LDA gives 3C-carborundum (space group F4̄3m, cubic) a lattice constant a of 4.340 Å. As measured, it has a = 4.348 Å (cubic). PBEsol predicts that In substituting for Pb in cotunnite (PbCl2) (space group Pnma) (1 in 8) has a lattice constant a of 7.594 Å, a lattice constant b of 4.444 Å, a lattice constant c of 9.015 Å, a mean distance from the doped site to its 7 nearest neighbours of 2.882 Å and a change in volume per atom of -0.802 %. PBE gives NiCo₂Si₆ (space group I4/mmm, tetragonal) a lattice constant a of 3.800 Å and a lattice constant c of 16.13 Å. r2SCAN predicts that Ti₂Zr₂HfN₅ (space group Cm, monoclinic) has a lattice constant a of 10.45 Å, a lattice constant b of 3.153 Å and a lattice constant c of 7.713 Å. PBEsol predicts that barium-site potassium (site 3 of 3) in Nb₂Ba₄O₉ (space group P6₃/m, hexagonal) (on 1 of 8 sublattice sites) has a lattice constant a of 6.052 Å, a lattice constant c of 16.37 Å, a mean distance from the doped site to its 6 nearest neighbours of 2.600 Å and a change in volume per atom of -0.620 %. PBEsol predicts that Cd₃SeTe₂ (space group I4̄m2, tetragonal) has a lattice constant a of 4.492 Å and a lattice constant c of 18.92 Å. PBE gives Ru₂HfSc (space group P4/mmm, tetragonal) a lattice constant a of 3.229 Å, a lattice constant c of 6.452 Å, a density of 10.51 g/cm³, a mean distance to the nearest neighbour of 2.788 Å and a shortest distance between two atoms of 2.781 Å. PBEsol predicts that arsenic-site tin (site 3 of 4) in Ga₄InAlAs₆ (space group Cm, monoclinic) (on 1 of 18 sublattice sites) has a lattice constant a of 7.075 Å, a lattice constant b of 12.15 Å, a lattice constant c of 7.087 Å, a mean distance from the doped site to its 4 nearest neighbours of 2.605 Å and a change in volume per atom of 1.437 %. PBEsol gives Sb substituting for Si in diamond cubic Si (space group Fd-3m) (1 in 54) a lattice constant a of 5.451 Å, a mean distance from the doped site to its 4 nearest neighbours of 2.558 Å and a change in volume per atom of 0.849 %. r2SCAN+rVV10 gives SnHfO3 (space group R-3) a lattice constant a of 5.365 Å, a lattice constant c of 20.28 Å, a density of 6.803 g/cm³, a mean distance to the nearest neighbour of 2.086 Å and a mean spacing of the layers of 6.761 Å. LDA predicts that cadmium(II) telluride has a lattice constant a of 6.423 Å, a density of 6.018 g/cm³, a mean distance to the nearest neighbour of 2.781 Å and a mean distance from Cd to its 4 nearest neighbours of 2.781 Å. Experimentally, it has a = 6.477 Å and a density of 5.85 g/cm³ (300 K). PBE predicts that MoW₂GeSi₅ (space group Cm, monoclinic) has a lattice constant a of 7.942 Å, a lattice constant b of 4.593 Å and a lattice constant c of 7.950 Å.